Calculated properties

HSE06 run on HgAg2SiSe4 (I-42m) finished: HSE06 maximum zone-center phonon frequency without the non-analytical term correction = 416 1/cm, HSE06 integrated intensity of the strongest infrared band = 927 km/mol per formula unit, volume-normalized sum of all IR mode intensities calculated with HSE06 = 8.04 km/mol per Å³, strongest IR line intensity normalized to the sum of all IR intensities, calculated with HSE06 = 55 %, HSE06 frequency of the most intense IR mode = 384 1/cm
r2SCAN+DMFT at 600 K with no U on the anions, paramagnetic, at long wavelengths run on orthorhombic perovskite CrScO3 finished: n(ω→0) from DMFT = 2.318
r2SCAN run on lanthanum mercury sulfide La2HgS4 (C2/m) finished: ΔEf = -1.85 eV atom⁻¹
r2SCAN run on ThRh5As2 (Immm) finished: B0 = 197 GPa
r2SCAN+rVV10 run on Pd2Au3In3 (Pbam), (031) surface finished: surface energy per unit area = 1.10 J/m^2
HSE06 run on rubidium copper hafnium telluride RbCuHfTe3 (Pnma) finished: V/N = 31.2 Å^3/atom
r2SCAN run on AgZnInTe3 (Cm) finished: ρ = 5.77 g/cm^3, formation energy with respect to competing phases = 15 meV per atom, E_coh = 2.68 eV atom⁻¹
r2SCAN run on silver tin telluride AgSnTe2 (P4/mmm) finished: net magnetization = 0.00 μ_B/atom
r2SCAN run on gamma-Y2Si2O7, (010) surface plane finished: ionization potential (IP) = 6.67 eV
r2SCAN run on Y2CS (P63/mmc) finished: ρ = 4.79 g/cm^3, E_coh = 6.22 eV atom⁻¹
r2SCAN+rVV10 run on CuZnGaSe3 (Cm) finished: shear modulus = 30 GPa, modulus of elasticity in tension = 80 GPa
r2SCAN run on titanium cobalt phosphide Ti2Co12P7 (P-6) finished: V/N = 11.1 Å^3/atom
r2SCAN run on hafnium rhodium oxide Hf3RhO (Cmcm) finished: r²SCAN fraction of the positive part of CTE(300 K) compensated by modes with γi < 0 = 0.00 %, r2SCAN full-QHA average linear CTE at 300 K = 9.8 ppm/°C, maximum coefficient of linear thermal expansion in any direction at 300 K (r2SCAN) = 16.2 ppm/°C, minimum eigenvalue of the thermal expansion tensor at T = 300 K calculated with r2SCAN = 1.1 ppm/°C, lowest axial thermal expansivity at 300 K from DFT with the r2SCAN functional = 1.1 ppm/°C
TASK run on MgZn4S5 (Cmc21) finished: calculated energy difference ΔEg between the smallest direct and fundamental band gaps in TASK = 0.00 eV
r2SCAN run on defect chalcopyrite Al2HgS4 finished: V/N = 22.8 Å^3/atom; vs expt.: volume = 22.07 Å³/atom (diffraction)
r2SCAN+U run on beta-CrAsO4 finished: V/N = 11.2 Å^3/atom
r2SCAN run on scandium oxide Sc5O6 (C2/m) finished: ΔEf = -3.42 eV atom⁻¹
r2SCAN+rVV10 run on intermetallic BaBi3 (Pm-3m), (221) surface plane finished: vacuum work function = 3.45 eV
r2SCAN+rVV10, for the best-conducting or the mean polarisation run on Ni3GeS (Pnma), wavelength: 633, thickness: 10 (remark: above a zero of ε1 at 0.25 eV that is too damped to count) finished: energy of the first plasmon for the polarisation of highest conductivity or averaged over polarisations = 19.93 eV
Boltzmann equation in r2SCAN run on Cd2OTe (I-42d) finished: wave-like tunneling fraction of the lattice thermal conductivity at 300 K from the Boltzmann transport equation with r2SCAN = 4.00 %, mean phonon Γ/ω at 300 K (r2SCAN BTE) = 2.00 %
r2SCANh run on GaO (Imm2) finished: calculated Eg^dir = 2.82 eV, ρ = 4.68 g/cm^3, formation energy with respect to competing phases = 37 meV per atom
r2SCAN run on intermetallic LaPd7Cu5 (Imm2) finished: calculated band gap = 0.00 eV
r2SCAN run on terbium aluminum germanide Tb2Al3Ge4 (Cmce) finished: ΔEf = -0.48 eV atom⁻¹
r2SCAN+U run on Mg2Ni3O8 (C2/m) finished: net magnetization = 0.00 μ_B/atom